Calculated properties

Task: estimate the r²SCAN+rVV10 result for La12GaSi5 in Immm.
Answer: calculated energy gap 0.00 eV

Q: What does r2SCAN meta-GGA give for SnB<sub>4</sub>O<sub>7</sub> in P2/c?
A: The magnetic moment per atom is 0.00 μB/atom.

Q: What does r2SCAN meta-GGA give for RaHfSe3 in P63/mmc?
A: The density is 7.21 g/cm^3 and the cohesive energy of the solid is 4.96 eV/atom.

Task: estimate the r2SCAN meta-GGA result for a (010) slab of Zr<sub>2</sub>NiSi<sub>4</sub>SbTe in Cmmm (remark: on (010), next to Sb and Zr).
Answer: ΔE‡_diss from H<sub>2</sub>(g) (r²SCAN) 1.52 eV, DFT-r2SCAN transition-state energy for bond cleavage in H<sub>2</sub> 1.52 eV and r2SCAN dissociative adsorption energy of H<sub>2</sub> (adjacent fragments) 1.14 eV

Task: estimate the r²SCAN+rVV10 result for Rb<sub>3</sub>(SH)<sub>2</sub>(SeH) in P2<sub>1</sub>/c.
Answer: magnetic moment per atom 0.00 μB/atom

Q: What does r²SCAN+rVV10 give for RbBa<sub>2</sub>PCl<sub>2</sub> in P-3m1?
A: The heat of formation is -2.09 eV/atom.

Q: What does HSE06 hybrid DFT give for TiSi2O6 in P6/mcc?
A: The calculated energy gap is 5.90 eV.

Q: What does r2SCAN meta-GGA give for Co<sub>2</sub>Zn<sub>2</sub>N in P4/mmm?
A: The density is 7.89 g/cm^3, the ΔE vs. competing phases is 213 meV atom⁻¹, the cohesive energy of the solid is 3.28 eV/atom and the DOS(E<sub>F</sub>) is 0.49 per eV per atom.

Q: What does r2SCAN meta-GGA give for AcAl<sub>4</sub> in P-6m2?
A: The current spin polarization P (majority minus minority) is 0.00 %, the lowest intraband plasma frequency over all polarization directions is 4.86 eV, the highest Drude plasma frequency along any direction is 4.86 eV, the ρλ is 16.3 10⁻¹⁶ Ω m², the best-axis ρλ product is 16.2 10⁻¹⁶ Ω m² and the resistivity–mean free path product along the least favorable axis is 16.5 10⁻¹⁶ Ω m².

In experiments on Hg3O2Cl2 (P21/c), the volume is 19.73 Å³/atom (diffraction).
Task: estimate the r²SCAN+rVV10 result for Hg3O2Cl2 in P21/c.
Answer: V/N 21.2 Å³/atom

Q: What does r²SCAN+rVV10 give for HfSnO4 in P2/c?
A: The V/N is 12.0 Å³/atom.

Q: What does r2SCAN meta-GGA give for Mn<sub>2</sub>FeRh<sub>3</sub>PdIn in Pmn2<sub>1</sub>?
A: The bulk modulus K is 174 GPa.

Task: estimate the r²SCAN+rVV10 result for CsPt3Ga4 in P4/mmm.
Answer: G 15 GPa and Young's modulus E 40 GPa

Q: What does r2SCAN meta-GGA give for MnCoPtAl in P4/nmm?
A: The energy by which FM order is favored over the best competing order is 62 meV per magnetic atom.

Q: What does r²SCAN+rVV10 give for Se5S in C2?
A: The bulk modulus K is 20 GPa.

Q: What does r2SCAN meta-GGA give for a (100) slab of CaGa<sub>2</sub>O<sub>4</sub> in Fd-3m (another cut)?
A: The specific surface energy is 0.76 J m-2.

Q: What does r²SCANh give for Bi<sub>2</sub>Ge<sub>3</sub>O<sub>9</sub> in P6<sub>3</sub>/m?
A: The heat of formation is -1.65 eV/atom.

Q: What does r2SCAN meta-GGA give for a (0001) slab of V<sub>3</sub>Mo<sub>2</sub>Re<sub>4</sub>N<sub>8</sub> in P31m?
A: The specific surface energy is 2.46 J m-2.

Task: estimate the HSE06 hybrid DFT result for KTaAs2 in P-4m2.
Answer: calculated smallest direct gap 1.16 eV

Task: estimate the DFT (PBEsol) result for Y<sub>5</sub>CuAgBi in Fmmm.
Answer: V/N 25.7 Å³/atom

Q: What does r2SCAN meta-GGA give for Sc4Zr6C8SCl3 in P-3m1?
A: The magnetic moment per atom is 0.00 μB/atom.

As measured, GaAs (F-43m) has a shear modulus of 46.6 GPa and a Young's modulus of 117 GPa.
Q: What does r²SCAN+rVV10 give for GaAs in P31m?
A: The G is 41 GPa and the Young's modulus E is 102 GPa.

Experimentally, ZnS (cubic, F-43m) has a formation enthalpy of -205.2 kJ/mol (298 K).
Task: estimate the rev-vdW-DF2 result for ZnS in Cmcm.
Answer: heat of formation -0.57 eV/atom

Task: estimate the r2SCAN meta-GGA result for the (001) surface of NiPbBi2 in Pnma (no spin).
Answer: work function 3.88 eV